sodium metasilicate (Na₂SiO₃) [Cmc2₁]
functional: PET-OMATPES (a learned potential that was trained on r2SCAN), at its own relaxed structure and not DFT's
energy of formation: -2.56 eV/atom
expt.: formation enthalpy = -363 kcal/mol (298 K)

weissbergite (TlSbS2) [P-1]
functional: r2SCAN+rVV10
energy of formation: -0.42 eV/atom

A15 Zr₃Au
functional: LAK
energy of formation: -0.28 eV/atom

epsilon-tellurium tetraiodide
functional: vdW-DF2
energy of formation: -0.10 eV/atom
expt.: TeI4 (phase not stated): formation enthalpy = -0.0852 eV/atom (average from literature data)

LuCd₄O(BO₃)₃ [Cm]
functional: r2SCAN+D4
energy of formation: -2.27 eV/atom

Hf-Sn compound Hf₅Sn₃ [P6₃/mcm]
functional: PBEsol
energy of formation: -0.45 eV/atom

zircon-type thulium phosphate
functional: PBE0
energy of formation: -3.22 eV/atom
expt.: formation enthalpy = -1965 kJ/mol (powder, 298.15 K, oxide-melt solution calorimetry)

monoclinic double perovskite Sr₂YbNbO₆
functional: BLYP
energy of formation: -3.09 eV/atom

AlB2-type holmium diboride
functional: PET-OMat (a learned potential that was trained on PBE), at its own relaxed structure and not DFT's
energy of formation: -0.59 eV/atom

CsCl-type cobalt aluminide
functional: r2SCAN
energy of formation: -0.54 eV/atom
expt.: formation enthalpy = -26.4 kcal/mol, or -0.572 eV/atom (CsCl type)

Cu₃SbSe₃ [Pnma]
functional: AM05
energy of formation: -0.12 eV/atom
expt.: formation enthalpy = -164 kJ/mol (298 K, EMF)

monoclinic lanthanum dititanate
functional: r2SCAN
energy of formation: -3.64 eV/atom

Ba₃Gd₂P₄S₁₆ [Pbcn]
functional: r2SCAN+rVV10
energy of formation: -1.39 eV/atom

rubidium copper vanadium sulfide RbCu₂VS₄ [Ama2]
functional: revTPSS
energy of formation: -0.79 eV/atom

thulium nickel borocarbide (TmNi₂B₂C) [I4/mmm]
functional: PBEsol
energy of formation: -0.57 eV/atom

perovskite gadolinium manganite
functional: rVV10
energy of formation: -2.82 eV/atom